compound	symmetry	system	measured	method	remark	volume [Å³/atom]
monoclinic HfTi3Si4 (hafnium titanium silicide)	Pm	Pm configuration, 40% heteroatomic pairs	-	PBE	-	15.6
orthorhombic MnCu7Sb4 (manganese copper antimonide)	Amm2	uniaxially strained by +2% along [001]	-	PET-OMat-S (machine-learned potential)	-	16.7
novgorodovaite (CaCH2O3Cl)	-	-	volume 11.88 Å³/atom (diffraction)	PET-OMat-S+D3(BJ) (machine-learned potential)	-	11.8
B1 zinc monoxide	-	biaxially strained by +1% in the (001) plane	unstrained ZnO (P63mc): volume 11.80 Å³/atom (diffraction)	rigid-ion Morse (force field)	-	9.2
trigonal Cu2PbSnS5 (copper lead tin sulfide)	P3m1	-	-	rev-vdW-DF2	-	19.4
hexagonal intermetallic RbAu5	P6/mmm	-	volume 21.30 Å³/atom (diffraction)	MACE-MPA-0 (machine-learned potential)	-	22.9
monoclinic intermetallic Fe2CoNi	Cm	pressurized to 5 GPa	-	SevenNet-0 (machine-learned potential)	-	10.6
hexagonal indium(II) telluride	P-6m2	-	InTe (Fm-3m): volume 29.22 Å³/atom (diffraction)	PBE+D3(BJ)	-	34.8
rhombohedral Zr5C3Si2	R-3m	pressurized to 3 GPa	-	LDA	-	14.7
hexagonal Ta2Nb2VMoN6	P-6	-	-	LDA	-	10.6
KScTi2O6	I-42m	at 6 GPa	-	PBEsol	-	10.6
hcp cobalt metal	P63/mmc	uniaxially strained by +2% along [0001]	unstrained Co (P63/mmc): volume 11.07 Å³/atom (diffraction)	MACE-MPA-0 (machine-learned potential)	-	11.0
monoclinic dimanganese diphosphate	C2/m	starting from the C2 structure	volume 11.45 Å³/atom (diffraction)	MACE-MPA-0 (machine-learned potential)	not the ground state	12.0
Li2Br3	R-3c	at 4 GPa	-	PBE	-	21.0
Ba2ZrTiO6	P4/mmm	-	-	PBEsol	-	13.6
BiOF	Pbcm	-	BiOF (P4/nmm): volume 14.66 Å³/atom (diffraction)	LDA	-	14.2